First-principles data

We ran HISS on MgCd2Zn2O5 in Cm and found that its computed direct band gap is 2.801 eV and its orientationally averaged effective hole mass (harmonic average) is 0.860 m_e.
We ran HSE06+D3 on hexachlorobenzene (C6Cl6) and found that its computed direct band gap is 4.646 eV.
We ran DFT (r2SCAN) on SnHgSe2 in P4/mmm and found that its cell volume per atom is 25 Å³ per atom.
When BaLa2N2 in I4/mmm is calculated with PET-MAD-S 1.6 (machine-learned potential), the heat of formation is -1.1 eV per atom.
When Cu9AuSn2 in P4/mmm is calculated with BLYP (remark: doubtful: it includes the strain energy of another functional's geometry), the heat of formation is 0.2 eV per atom.
We ran PET-OMat-S (machine-learned potential) on MgGa2Te4 in Ama2 and found that its transverse elastic wave velocity in the polycrystal is 1.702 km s⁻¹ and its elastic-constant Debye temperature TD is 174.5 K.
We ran DFT (r2SCAN) on Sc4AsSe4 in C2/m (using the Sc4AsTe4 cell parameters) and found that its bulk elastic modulus is 25 GPa.
We ran hybrid DFT (HSE06) on Fe7Sn in I4/mmm (remark: doubtful: it includes the strain energy of another functional's geometry) and found that its heat of formation is 0.0 eV per atom.
We ran DFT (r2SCAN) on BaNiCu2 in R3m (+1% equibiaxial strain in (0001)) and found that its density of states within about 0.2 eV of the Fermi energy is 0.545 states/eV per atom, its ⟨vF⟩ is 5.133 10⁵ m/s, its strain energy is 2.038 meV/atom and its mean biaxial stress (tension positive) is 1.766 GPa.
We ran DFT (r2SCAN) on InGa6As5Bi2 in Imm2 and found that its largest As–ligand distance in the first coordination shell is 2.626 angstrom.
When Zn2HfGeO6 in R3 is calculated with SevenNet-0 (machine-learned potential), the bulk elastic modulus is 180 GPa.
When TiPt2Se5Te in P3m1 is calculated with r²SCAN+rVV10, the c33 is 23.17 GPa, the c44 is 16.55 GPa and the Hill-averaged Poisson ratio is 0.238.
When Mg2ZrRu4Ge in P4/mmm is calculated with MACE-MPA-0 (machine-learned potential), the polycrystalline shear modulus in the Voigt-Reuss-Hill approximation is 63.34 GPa, the Young's modulus E in the Hill approximation is 167.5 GPa, the c11 is 222.7 GPa, the c12 is 122.6 GPa, the c13 is 110.8 GPa and the c33 is 282.5 GPa.
When CaRhFeAsP in Imm2 (+1.5% shear strain between [010] and [001]) is calculated with hybrid DFT (HSE06), the computed E_gap is 0.0 eV.
When Sn7S2Se2Te3 in C2/m is calculated with MS-B86bl, the computed E_gap is 0.0 eV.
We ran r²SCAN+D3(BJ) on SrHgGeSe4 in Ama2 and found that its cell volume per atom is 28 Å³ per atom. As measured, it has a volume of 27.61 Å³/atom (293 K, diffraction).